First-principles data

Calculations on Co (Fmmm) with PBE (remark: not the ground state) yield a V/N of 11 Å³ per atom. Experimentally, Co (Fm-3m) has a volume of 11.13 Å³/atom (diffraction).
Calculations on trigonal YGa5N6 (#164) with PBEsol yield a V/N of 10 Å³ per atom.
With PBEsol, we obtain for tetragonal MgH2 (#136) (at 16 GPa) a V/N of 8 Å³ per atom.
Calculations on HfSi7C8 (P3m1) with LDA yield a V/N of 11 Å³ per atom.
With RPBE, we obtain for wurtzite GaN (#186) a V/N of 12 Å³ per atom. Experiment gives GaN (P63mc) a volume of 11.52 Å³/atom (diffraction).
With MACE-MPA-0 (machine-learned potential), we obtain for orthorhombic AlSb (#71) a V/N of 23 Å³ per atom. When AlSb (F-43m) is measured, the volume is 28.86 Å³/atom (diffraction).
With SevenNet-l3i5 (machine-learned potential), we obtain for monoclinic LaGaO3 (#12) a V/N of 15 Å³ per atom. In experiments on LaGaO3 (Pnma), the volume is 11.78 Å³/atom (diffraction).
With PET-OMAD-S (machine-learned potential), we obtain for tetragonal Hf2ZrTiO8 (#111) (-1.5% biaxial strain in the (001) plane) a V/N of 10 Å³ per atom.